First-principles data

HSE06 gives a neutral Se interstitial in HfZrS3Se (space group P3m1) (24-atom cell) a calculated largest E_g near the Fermi energy of 1.183 eV and a calculated occupied-unoccupied gap of 1.183 eV.
r²SCAN+D4 predicts that AlP (space group I-4m2) (under -0.8% of biaxial strain in the (001) plane) has a calculated largest E_g near the Fermi energy of 1.888 eV and a calculated occupied-unoccupied gap of 1.888 eV. In experiments on unstrained AlP (phase not stated), the band gap is 2.45 eV (approximate).
PBE gives the Ge_Si defect in beta-Si3N4 (1 out of 12) a calculated largest E_g near the Fermi energy of 4.100 eV and a calculated occupied-unoccupied gap of 4.100 eV. Experimentally, undoped Si3N4 (amorphous) has a band gap of 5.0 eV (stoichiometric).
HSE06 predicts that Bi substituting for Sn in K2SnAs2 (space group C2/c) (1 in 6) (remark: doubtful) has a calculated largest E_g near the Fermi energy of 0.605 eV.
PBEsol predicts that a neutral Al vacancy (site 3 of 3) in GaAlAs2 (space group P3m1) (36-atom cell) (remark: doubtful) has a calculated largest E_g near the Fermi energy of 0.349 eV.
LDA gives pyrite-type CdS2 a calculated largest E_g near the Fermi energy of 0.926 eV and a calculated occupied-unoccupied gap of 0.926 eV.
r2SCAN gives Sb substituting for Ti in Pb3ZrTi2O9 (space group Cmm2) (1 in 4) a calculated largest E_g near the Fermi energy of 1.765 eV and a calculated occupied-unoccupied gap of 0.247 eV.
PBEsol gives monoclinic InSc3YN5 (space group Cm) a calculated largest E_g near the Fermi energy of 0.660 eV and a calculated occupied-unoccupied gap of 0.660 eV.
HSE06@PBE gives a sheet of Bi3SbSe6 a calculated largest E_g near the Fermi energy of 1.218 eV and a calculated occupied-unoccupied gap of 1.218 eV.
HSE06@PBE predicts that the V_S^{×} defect (4-fold site) in orthorhombic Mo2SBr2 (space group Cmcm) (30-atom host supercell) has a calculated largest E_g near the Fermi energy of 1.801 eV and a calculated occupied-unoccupied gap of 1.801 eV. In the lab, Mo2SBr2 (Cmcm) shows a band gap of 1.64 eV (single crystal, 298 K, cleaved surface, p-type, scanning tunneling spectroscopy).
r²SCAN+D4 gives the V_O^{×} defect (site 2 of 2) in rhombohedral AlGa3O6 (space group R3) (40-atom host supercell) a calculated largest E_g near the Fermi energy of 3.200 eV and a calculated occupied-unoccupied gap of 3.200 eV. Experimentally, Al0.5Ga1.5O3 (alloy, monoclinic beta, C2/m) has a band gap of 5.15 eV (film, XPS energy loss onset).
optB88-vdW gives a neutral P vacancy in In2AlPAs2 (space group Cm) (36-atom cell) a calculated largest E_g near the Fermi energy of 0.569 eV and a calculated occupied-unoccupied gap of 0.000 eV.
PBEsol predicts that the V_O^{×} defect in low cristobalite (SiO2) (24-atom host supercell) has a calculated largest E_g near the Fermi energy of 5.565 eV and a calculated occupied-unoccupied gap of 5.565 eV. In experiments on undoped SiO2 (α-quartz, P3121), the band gap is 8.9 eV.
revTPSS predicts that Pb substituting for Li (3-fold site) in Li8SnO6 (space group R-3) (6.25% Pb) has a calculated largest E_g near the Fermi energy of 1.439 eV and a calculated occupied-unoccupied gap of 0.244 eV.
PBE0 gives the Te_Se defect in tetragonal ThOSe (space group P4/nmm) (1 out of 8) a calculated largest E_g near the Fermi energy of 2.235 eV and a calculated occupied-unoccupied gap of 2.235 eV. In experiments on undoped ThOSe (P4/nmm), the band gap is 1.65 eV (single crystal, single-crystal optical absorption).
HSE06@PBE predicts that the V_S^{×} defect in trigonal MoWSTe3 (space group P3m1) (24-atom host supercell) has a calculated largest E_g near the Fermi energy of 0.509 eV and a calculated occupied-unoccupied gap of 0.509 eV.